Formula	Space group	Case	Functional	Remark	Result	measured
Zn$_{4}$S$_{3}$O	P$\bar{4}$3m	-	SevenNet-0 (machine-learned potential)	-	bulk modulus 70 GPa	-
ordered Al$_{0.5}$Ga$_{0.5}$N	R$\bar{3}$m	(10$\bar{1}$0) slab, film thickness 3.4 Å	PBE	-	mean distance to the nearest neighbour 1.917 Å; distance between the film's outermost nuclei 2.257 Å; shortest distance between two atoms 1.859 Å	-
HfTi$_{2}$CN$_{2}$	P3m1	-	PBE	-	density of states within about 0.4 eV of the Fermi level 0.360 states/eV per atom	-
Cu$_{2}$SrSb$_{2}$	P4/nmm	neutral copper on the antimony site (4-fold site), 30-atom cell, chemical potentials of the pure elements	PET-OMAD-S (machine-learned potential)	-	formation energy 0.68 eV	-
Bi$_{2}$Se	P$\bar{3}$m1	(10$\bar{1}$0) slab, film thickness 10.8 Å	PBEsol	-	computed band gap 0.00 eV	-
Cu$_{5}$Zr	F$\bar{4}$3m	neutral interstitial boron atom, 24-atom simulation cell	LDA	-	density of states within about 0.4 eV of the Fermi level 0.392 states/eV per atom	-
AlAuPt$_{10}$As$_{2}$	Pmmm	-	PBE	-	density of states within about 0.4 eV of the Fermi level 0.480 states/eV per atom	-
SnAl$_{3}$	I4/mmm	(100) slab, film thickness 6.4 Å	revPBE+SOC	-	density of states within about 0.2 eV of the Fermi level 0.437 states/eV per atom	-
ordered InSe$_{0.5}$S$_{0.5}$	-	arsenic incorporated on the selenium sublattice in a sheet, 1-in-8 replacement	r2SCAN	-	net spin moment of the cell 1 μB; largest spin moment on one atom 0.257 μB	-
Ti$_{3}$CN$_{2}$	Immm	-	PBE	-	density of states within about 0.2 eV of the Fermi level 0.366 states/eV per atom	-
3R-Nb$_{2}$CS$_{2}$	-	isolated sheet, thickness of 3 layers	r2SCAN+D3(BJ)	-	mean distance to the nearest neighbour 2.335 Å; height between the outermost atoms 22.68 Å; mean spacing of the layers 8.535 Å	-
AuPtBa$_{2}$As$_{2}$	P$\bar{6}$m2	(11$\bar{2}$0) slab, film thickness 8.9 Å	SevenNet-0 (machine-learned potential)	-	surface energy 0.50 J/m²	-
trirutile Ta$_{2}$MgO$_{6}$	-	-	MACE-MPA-0 (machine-learned potential)	-	volume 11.8 Å³ per atom	volume 11.38 Å³/atom (diffraction)
BaSi6N8O	Imm2	neutral Si interstitial, 32-atom cell, from the pure elements	rev-vdW-DF2	doubtful: it includes the strain energy of another functional's geometry	formation energy 4.64 eV	-
MnO	-	(001) thin film, roughly 11 Å in thickness, outermost Mn sites occupied by Co	PBEsol	-	work function 3.84 eV	-
WS3	P4/ncc	sheet, 2 layers	rev-vdW-DF2	-	ionization energy 5.93 eV	-
MgSn3O4	I4mm	sheet, 1 layer	vdW-DF-C09	doubtful	electron affinity 2.34 eV	-
IrCoCu2Al4	Cmm2	-	PBE	-	density of states within about 0.4 eV of the Fermi level 0.110 states/eV per atom	-
BiSb$_{3}$Se$_{6}$	-	cadmium incorporated on the antimony sublattice (site 1 of 3) in a sheet, 1-in-6 replacement	PBEsol	doubtful	work function 5.53 eV	-
NiPtGeSi	P2$_{1}$/m	neutral platinum monovacancy, 32-atom simulation cell	PBE	-	mean outward shift of the defect site's first shell of neighbours -0.081 Å; largest shift of a host atom 0.184 Å	-
B$_{2}$NP	R3m	neutral phosphorus monovacancy, 28-atom simulation cell	r2SCAN+rVV10	-	net spin moment of the cell 1 μB; largest spin moment on one atom 0.388 μB	-
alpha-SnS	Pnma	-	r2SCAN+rVV10	-	volume 24.6 Å³ per atom	volume 24.31 Å³/atom (diffraction)
Al$_{3}$Ga$_{4}$Sb$_{7}$	R3m	neutral gallium on the antimony site (site 7 of 7), 42-atom cell, chemical potentials of the pure elements	r2SCAN	doubtful	formation energy 1.90 eV	-
Ga$_{3}$In$_{3}$SbP$_{5}$	P31m	-	PBE	doubtful: it includes the strain energy of another functional's geometry	energy of mixing from InGaSb2 and InGaP2 in the P3m1 structure -4.175 meV/atom	-